Simulation summary

crystal  symmetry  case  method  remark  result  measured
As1 In4 P1 Sb2  #25  biaxially strained by -0.5% in the (001) plane  optPBE-vdW  -  cell volume per atom 32.4 Å3/atom  -
Al3 Rh1 Ta2  #194  -  HSEsol+SOC  -  cell volume per atom 14.9 Å3/atom  -
As3 Ga4 In1 P2  #160  biaxially strained by +2.4% in the (0001) plane  HSE  without LO-TO splitting  highest-frequency Γ mode without LO–TO splitting 371 cm-1  -
LuNiF6  R-3  -  GGA-PBEsol  -  net spin moment 0.12 μB/atom  -
Ca3 Cd1 O4  #47  biaxially strained by -1.5% in the (001) plane  r²SCAN  -  a-axis length 3.330 Å; cell length b 4.702 Å; c-axis length 6.786 Å; calculated density 4.635 g/cm^3; mean nearest-neighbor separation 2.351 Å; distance from oxygen to the closest atom in its first coordination shell 2.351 Å  -
Be1 Cd2 Se3  #9  -  r²SCAN  -  Be-site bond length averaged over the 4 nearest neighbours 2.265 Å  -
Rh1 V1  #63  -  r²SCAN  doubtful  dimensionless electron–phonon coupling λel-ph 0.320; electronic MFP λe (T = 300 K) 11.82 nm  -
N1 Ta1 V2  #12  -  r²SCAN  -  calculated energy band gap 0.00 eV  -
Cr1 Ta1  #221  -  vdW-DF3-opt2  -  density of states within about 0.2 eV of the Fermi energy 0.955 states/eV per atom; mean carrier speed at the Fermi energy 5.018 10⁵ m/s  -
Sb3 Sc4 Se1  #25  -  GGA-PBEsol  -  enthalpy of formation -1.14 eV atom⁻¹  -
zirconium dialuminide  #191  -4.5% [1-100] uniaxial strain, lateral dimensions fixed  r²SCAN  -  mean nearest-neighbor separation 2.604 Å; distance from zirconium to the closest atom in its first coordination shell 2.898 Å; longest center-to-vertex distance in the Zr coordination polyhedron 3.199 Å  -
C2 Ge1 Pb2 Sn1  #156  -  PET-OMat-S (machine-learned potential)  without LO-TO splitting  highest-frequency Γ mode without LO–TO splitting 573 cm-1  -
Co1 Ga1 Sn1  #216  -  MS-B86bl  -  density of states within about 0.2 eV of the Fermi energy 0.645 states/eV per atom; mean carrier speed at the Fermi energy 6.206 10⁵ m/s  -
ordered Sn2.5Ge0.5C2  #119  -  HSE  -  cell volume per atom 18.0 Å3/atom  -
CaMg5P4  P-3m1  -  r²SCAN  -  enthalpy of formation -0.96 eV atom⁻¹  -
luzonite-type In0.25Ga0.75N  -  ε_[110] = +1%, uniaxial  r²SCAN  -  calculated density 6.325 g/cm^3; mean nearest-neighbor separation 1.989 Å; distance from gallium to the closest atom in its first coordination shell 1.970 Å; longest center-to-vertex distance in the Ga coordination polyhedron 1.976 Å; mean transverse strain ε_trans -0.277 %  -
HfInSe  P4/nmm  -  HSE  -  cell volume per atom 21.3 Å3/atom  -
Ag1 Ba1 Zn6  #123  -  PET-OMat-S (machine-learned potential)  -  cell volume per atom 21.3 Å3/atom  -
C1 Sc3  #193  -  r²SCAN  -  enthalpy of formation -0.34 eV atom⁻¹  -
gallium nitride  #136  -  DFT-LDA  -  enthalpy of formation -0.65 eV atom⁻¹  GaN (P63mc): formation enthalpy -160 kJ/mol, or -0.81 eV/atom (298 K, thermochemical tables)
TiNbNi  Ima2  -  r²SCAN  -  cell volume per atom 15.1 Å3/atom  -
Cs1 O8 S2 Sc1  #164  in the RbScS2O8 lattice  GGA-PBEsol  -  lowest zone-centre optic mode frequency (negative when imaginary) -85.43 cm-1; ε∞ (isotropic average) 2.748; mean long-wavelength refractive index 1.658  unstrained Cs1 O8 S2 Sc1 (trigonal, anhydrous alum type, P321): refractive index 1.558 (single crystal, at 589 nm, in the basal plane)
Al2 As3 Ga1  #36  -  GFN1-xTB (tight binding)  -  lowest zone-centre optic mode frequency (negative when imaginary) 42.80 cm-1  -
Ca1 Pb2 Sn1 Te4  #10  ε_[001] = +1.2%, uniaxial  HSE  -  calculated direct gap Eg,dir 0.920 eV; energy difference ΔE with respect to the unstrained lattice 0.724 meV/atom; σ (uniaxial, tension positive) 0.579 GPa  -
ZrIrAuZn  I-4m2  -  DFT-LDA  -  density of states within about 0.2 eV of the Fermi energy 0.366 states/eV per atom; mean carrier speed at the Fermi energy 2.525 10⁵ m/s  -
ordered Sn0.2Ge0.8  #160  +1.6% [0001] uniaxial strain, lateral dimensions fixed  GGA-PBEsol  without LO-TO splitting  highest-frequency Γ mode without LO–TO splitting 266 cm-1  -
Cr2Mn  Cmcm  +1.6% biaxial strain in the (010) plane, other dimensions held  r²SCAN  -  density of states within about 0.2 eV of the Fermi energy 1.108 states/eV per atom; energy difference ΔE with respect to the unstrained lattice 11.22 meV/atom; ⟨σ∥⟩ (tension positive) 9.718 GPa  -
Al1 Ga2 In3 Sb6  #25  -  PET-OMat-S (machine-learned potential)  -  lowest zone-centre optic mode frequency (negative when imaginary) 32.69 cm-1; average κL at 300 K 8.145 W/mK; directionally averaged lattice thermal conductivity at 300 K without isotope scattering 8.197 W/mK  -
MgCuInSn  P3m1  -  GGA-PBEsol  without LO-TO splitting  highest-frequency Γ mode without LO–TO splitting 223 cm-1  -
Ge1 Si4 Sn1  #156  pressurized to 4 GPa  r²SCAN  -  lowest zone-centre optic mode frequency (negative when imaginary) 61.86 cm-1; average κL at 300 K 52.84 W/mK; phonon thermal conductivity κph in the plane normal to c at 300 K 60.29 W/mK; lattice contribution to the c-axis thermal conductivity at 300 K 37.95 W/mK; directionally averaged lattice thermal conductivity at 300 K without isotope scattering 62.43 W/mK  -
MAX-phase Mo2GaC  -  biaxially strained by +2% in the (0001) plane  r²SCAN  without LO-TO splitting  highest-frequency Γ mode without LO–TO splitting 581 cm-1  -
body-centered cubic molybdenum  -  biaxially strained by +1.6% in the (111) plane  OFR2  -  cell volume per atom 15.7 Å3/atom  unstrained Mo (Im-3m): volume 15.58 Å³/atom (diffraction)